{"formula": "TlCl3", "sg": "C2/m", "xc": "DD-r2SCANH", "calculated bandgap [eV]": 4.57}
{"formula": "Ba-Sr compound Ba₁₁Sr₃", "sg": "#12", "case": "calcium-for-strontium substitution (12-fold site), 1 in 6", "xc": "r2SCAN", "a-axis lattice constant [Å]": 22.20, "unit-cell parameter b [Å]": 18.84, "length of lattice vector c [Å]": 4.385, "average nearest-neighbor distance at the 12-coordinate dopant site [Å]": 4.377, "volumetric strain based on volume per atom [%]": -1.208}
{"formula": "SiC₂N₄", "sg": "#224", "case": "copper-for-silicon substitution, 1 in 4", "xc": "LDA", "remark": "doubtful: it includes the strain energy of another functional's geometry", "ΔE_sub [eV]": 7.71}
{"formula": "Sc4In2O", "sg": "I4/mmm", "case": "neutral In-on-Sc antisite (10-fold site), 35-atom cell, from the pure elements", "xc": "PBEsol", "formation enthalpy [eV]": 1.00}
{"formula": "BaPt2Ga2", "sg": "P4/nmm", "case": "(100) surface, 8.9 Å film", "xc": "HSE06", "near-Fermi-level density of states (DOS, window half-width ≈ 0.2 eV) [states/eV per atom]": 0.377}
{"formula": "theta-TaN", "sg": "P-6m2", "xc": "HISS", "near-Fermi-level density of states (DOS, window half-width ≈ 0.4 eV) [states/eV per atom]": 0.021}
{"formula": "orthorhombic perovskite BaTiO₃", "case": "calcium-for-barium substitution, 1 in 8", "xc": "revPBE0", "calculated maximum bandgap in the neighbourhood of the Fermi energy [eV]": 4.519, "calculated E_gap (HOMO-LUMO) [eV]": 4.519, "experimental value": "BaTiO3 (P4mm): band gap = 3.3 eV (n-type)"}
{"formula": "Sc-Co-Al-Sn compound Sc₃CoAl₃Sn₂", "sg": "#157", "case": "neutral antisite tin on the scandium sublattice, 27-atom cell", "xc": "HSE06", "near-Fermi-level density of states (DOS, window half-width ≈ 0.4 eV) [states/eV per atom]": 0.297}
{"formula": "PdWP2", "sg": "P63/mmc", "case": "(11-20) surface, 8.5 Å film", "xc": "vdW-DF3-opt2", "calculated bandgap [eV]": 0.00}
{"formula": "Hf₄CN₂", "sg": "#1", "xc": "r2SCAN", "a-axis lattice constant [Å]": 6.193, "unit-cell parameter b [Å]": 6.226, "length of lattice vector c [Å]": 6.409, "density ρ [g/cm³]": 13.20, "mean NN distance [Å]": 2.231, "avg. distance from Hf to its 4 NNs [Å]": 2.262}
{"formula": "LiBaOH", "sg": "#129", "case": "neutral vacancy on the barium sublattice, 32-atom cell", "xc": "PBEsol", "remark": "doubtful: the moment doesn't fit the electron count, so bands are partly filled on this k-mesh", "net spin magnetization integrated over the cell [μB]": 1.414, "maximum atom-resolved spin moment [μB]": 0.170}
{"formula": "Nb3Ir", "sg": "Pm-3n", "case": "Lu substituting for Ir, 12.5% Lu", "xc": "PBEsol", "near-Fermi-level density of states (DOS, window half-width ≈ 0.4 eV) [states/eV per atom]": 0.837}
{"formula": "HfZr₃Ti₂S₄Se₈", "sg": "#1", "xc": "HSE06+D3(BJ)", "remark": "doubtful: it includes the strain energy of another functional's geometry", "E_f [eV per atom]": -1.54}
{"formula": "Co7Ga", "sg": "Fm-3m", "case": "neutral Co vacancy (next to 12 Co), 32-atom cell", "xc": "r2SCAN", "remark": "doubtful", "net spin magnetization integrated over the cell [μB]": 46.28}
{"formula": "CrN", "sg": "I4/m", "xc": "PBEsol", "near-Fermi-level density of states (DOS, window half-width ≈ 0.2 eV) [states/eV per atom]": 0.827}
{"formula": "Y-Ru-Ni compound Y₂RuNi", "sg": "#123", "xc": "SevenNet-0 (machine-learned potential)", "E_f [eV per atom]": -0.37}
{"formula": "barium zirconium oxide BaZrO₃", "sg": "#167", "case": "(112̄0) surface plane, 11.8 Å film", "xc": "PET-OMAD-S (machine-learned potential)", "surface energy [J/m²]": 1.20}
{"formula": "Ga₂AlB₅N₈", "sg": "#160", "case": "carbon-for-nitrogen substitution (site 6 of 8), 3.12% C", "xc": "TASK", "maximum atom-resolved spin moment [μB]": 0.322}
{"formula": "FeSi-type RuSi", "case": "palladium-for-silicon substitution, 12.5% Pd", "xc": "TM", "calculated E_gap (HOMO-LUMO) [eV]": 0.000}
{"formula": "zinc tin oxide ZnSnO₃", "sg": "#30", "xc": "HSE06", "calculated maximum bandgap in the neighbourhood of the Fermi energy [eV]": 2.688, "calculated E_gap (HOMO-LUMO) [eV]": 2.688, "experimental value": "ZnSnO3 (R-3): band gap = 3.7 eV (powder, optical absorption)"}
{"formula": "wurtz-stannite Ag₂CdSiS₄", "case": "copper-for-cadmium substitution, 1 in 4", "xc": "r2SCAN", "ΔE_sub [eV]": 1.52}
{"formula": "manganese cobalt oxide MnCoO₄", "sg": "#12", "case": "iron-for-manganese substitution, 1 in 6", "xc": "rVV10", "remark": "doubtful: the moment doesn't fit the electron count, so bands are partly filled on this k-mesh", "near-Fermi-level density of states (DOS, window half-width ≈ 0.4 eV) [states/eV per atom]": 0.551, "spin polarisation in the vicinity of the Fermi level [%]": 40.43, "net spin magnetization integrated over the cell [μB]": 12.87, "maximum atom-resolved spin moment [μB]": 2.498}
{"formula": "Co-Au-In compound CoAuIn", "sg": "#156", "case": "(112̄0) surface plane, 8.9 Å film", "xc": "HSE06", "remark": "doubtful: it includes the strain energy of another functional's geometry", "surface energy [J/m²]": 0.71}
{"formula": "Y-Ag-Zn compound Y₄AgZn", "sg": "#123", "case": "(110) surface plane, 5.0 Å film", "xc": "HLE17", "near-Fermi-level density of states (DOS, window half-width ≈ 0.2 eV) [states/eV per atom]": 1.312}